Compound; Space group; System; Method; Remark; Computed band gap [eV]; experiment
Ti₂SrCaO₆; P4/mmm; -; optB88-vdW; -; 1.9; -
kalsilite (KAlSiO4); P63; -; PBEsol+D3(BJ); -; 4.6; -
ordered PbS₀.₂₅Te₀.₇₅; Pm; -; B3PW91; -; 1.2; -
VTiHf₂N₄; Cmmm; +2% biaxial strain in the (001) plane; DFT (PBEsol); -; 0.0; -
GeBi₂SeTe₃; Imm2; -; HSEsol; doubtful: the gap is so narrow that the bands may be crossed or inverted; 0.1; -
Hf₅C₂N₃; R3̄m; -3% biaxial strain in the (0001) plane; DFT (PBE); -; 0.0; -
GaInCu₂O₄; P3̄m1; +2.4% biaxial strain in the (0001) plane; GW (G0W0@PBEsol); -; 1.3; -
SnHfO₄; R3̄m; -; DFT (PBE); -; 2.3; -
zinc-blende SiGe; F-43m; -; r²SCAN+SOC; -; 0.7; Si0.5Ge0.5 (alloy, amorphous): optical gap 1.43 eV (film, hydrogenated a-Si,Ge:H, about 50 at.% Ge, magnetron sputtered, Tauc plot)
In2GaAlS6; P-6m2; -; HSE06@PBE; -; 1.3; -
TiO2; P6222; -; hybrid DFT (HSE06); -; 4.9; TiO2 (phase not stated): band gap 3.2 eV
Zn₃HgCd₂S₆; P3m1; on the lattice of Cd2HgZn3Se6; DFT (PBEsol); -; 0.5; -
CsCaF₃ (cesium calcium fluoride); Pm3̄m; on the lattice of CsPbF3; DFT (PBE); -; 6.1; -
ordered ZnS₀.₅Se₀.₅; P3m1; -; DFT (PBEsol); -; 1.4; -
sphalerite (zinc sulphide); -; -; HSE06@PBE; -; 3.4; band gap 3.8 eV (zincblende, direct)
ordered Cs₀.₇₅Rb₀.₂₅Cl; Cmmm; -1% uniaxial strain along [010]; DFT (LDA); -; 4.6; -
PtSc₅Sb₃; P6₃/mcm; -; DFT (PBEsol); -; 0.0; -
Mg₆S₄TeSe; R3; -; HSE06@PBE; -; 3.6; -
Hf4Sn2SiGeO16; P-4m2; -; DFT (PBEsol); -; 3.2; -
AlCo₂La₂As; P4mm; +1% biaxial strain in the (001) plane; DFT (PBEsol); -; 0.0; -
ordered Ge₀.₅Si₀.₅O₂; Cmmm; -; hybrid DFT (HSE06); -; 4.7; -
ordered Mg₀.₅Zn₀.₅O; R3̄m; -; RPBE; -; 2.1; Mg0.5Zn0.5O (alloy): band gap 4.5 eV (film, metastable solid solution)
GaP; F-43m; on the lattice of InP; B3PW91; -; 0.7; unstrained GaP (phase not stated): band gap 2.32 eV (77 K, indirect)
VSeTe; P6̄m2; on the lattice of MoSeTe; rev-vdW-DF2; -; 0.0; -
LaYTi2O6; P4/mmm; at 9 GPa; DFT (LDA); -; 0.0; -
Janus SnSSe; P3m1; -2.4% biaxial strain in the (0001) plane; HSE06@PBE; -; 1.3; SnSSe (alloy, P-3m1): band gap 1.59 eV (nanostructure, diffuse reflectance)
Ti₃SrBa₂O₉; Cm; -1% biaxial strain in the (001) plane; DFT (PBEsol); -; 2.0; -
ordered Sc₀.₅In₀.₅N; P4/mmm; -; PBEsol0; -; 2.0; -
Y2ScAlN4; P4mm; -; DFT (PBEsol); doubtful: the gap is so narrow that the bands may be crossed or inverted; 0.1; -
CoRuB₂; P2₁/m; on the lattice of FeCoB2; DFT (LDA); -; 0.0; -
ZrS₂ (zirconium disulfide); Fd3̄m; -; GW (G0W0@PBE); -; 1.1; ZrS2 (1T, P-3m1): band gap 1.7 eV
ZrPI; P3m1; -; hybrid DFT (HSE06); -; 2.1; -